Calculated properties

According to PBEsol, ScNbO4 (space group C2/m) (remark: without LO-TO splitting) has a highest-frequency Γ mode without LO–TO splitting of 850 1/cm.

According to PBEsol, orthorhombic ZnAu2Sr2Si5 (space group Amm2) has an average volume per atom of 19.3 Å3/atom.

According to PBEsol, Ag2CO3 (space group P21/m) has a calculated energy gap of 0.46 eV. In the lab, it shows a band gap of 2.5 eV (monoclinic).

According to HSE06, rhombohedral Ba2SSe (space group R3m) has a calculated minimum direct energy gap of 3.266 eV.

At the r2SCAN level, ZrPbO4 (space group I41md) shows a formation energy per atom of -2.29 eV per atom.

According to optB88-vdW, chalcopyrite cadmium tin diphosphide (space group I-42d) has an average volume per atom of 26.6 Å3/atom.

At the PBEsol+DMFT level, tetragonal RuCr4 (space group I4/m) shows a maximum PM-phase persistent d-shell moment of 0.239 Bohr magnetons, a largest equal-time local magnetic moment of any d shell of 1.973 Bohr magnetons and a quasiparticle mass enhancement of 1.287.

According to r2SCAN+SOC, hexagonal Zn5Rb (space group P6/mmm) has an average DOS within approximately ±0.2 eV of the Fermi level of 0.392 states/eV per atom.

According to rVV10, SnZnSeTe (space group Pmn21) has a mass per unit volume of 5.279 g/cc, a mean nearest-neighbour distance of 2.705 Å, a lattice parameter a of 4.275 Å, a lattice constant b of 12.67 Å, a unit-cell edge length c of 4.538 Å and a mean distance between the zinc site and the 3 closest atoms of 2.635 Å.

According to r2SCAN, tetragonal Co2CaSi2 (space group I4/mmm) has a mass per unit volume of 4.814 g/cc, a mean nearest-neighbour distance of 2.406 Å, a lattice parameter a of 3.866 Å, a unit-cell edge length c of 9.882 Å and a mean distance between the cobalt site and the 4 closest atoms of 2.248 Å. Experiment gives it a = 3.92, c = 9.92 Å.

According to PET-OMat-S+D3(BJ) (machine-learned potential), monoclinic La3H3I2ClBr3 (space group Cm) (remark: without LO-TO splitting) has a highest-frequency Γ mode without LO–TO splitting of 1058 1/cm.

At the r2SCAN level, Al3As2Sb (space group Pmn21) shows an average volume per atom of 24.9 Å3/atom.

According to MACE-MPA-0 (machine-learned potential), tetragonal MoSnO4 (space group I4_1md) (remark: not the ground state) has a Voigt–Reuss–Hill shear modulus of 75.29 GPa, an E_VRH of 201.2 GPa, an elastic constant C11 of 355.1 GPa, an elastic constant C12 of 52.63 GPa, an elastic constant C13 of 170.5 GPa and an elastic constant C33 of 386.1 GPa.

According to r2SCAN, hexagonal NbBe2 (space group P6/mmm) has an average volume per atom of 11.6 Å3/atom.

According to BEEF-vdW, VO2 (space group P63mc) has a net magnetization of 0.33 Bohr magnetons per atom.

According to MACE-MPA-0 (machine-learned potential), tetragonal NiPd4 (space group I4/mmm) (+1% uniaxial strain along [110]) (remark: without LO-TO splitting) has a highest-frequency Γ mode without LO–TO splitting of 220 1/cm.